DFT results

GeO4U (I4_1/amd, No. 141) was studied in r2SCAN+U, where its atomic volume equals 13.7 Å^3/atom. Experimentally, GeO4U (I41/a) has a volume of 12.09 Å³/atom (diffraction).
Within r2SCAN+U, Ba3Fe2O21Ta6 (C2/c, No. 15) is found to have a nearest-neighbour Ta–O distance of 1.85 Å, a nearest-neighbour Fe–O distance of 1.93 Å and a nearest-neighbour Ba–O distance of 2.75 Å.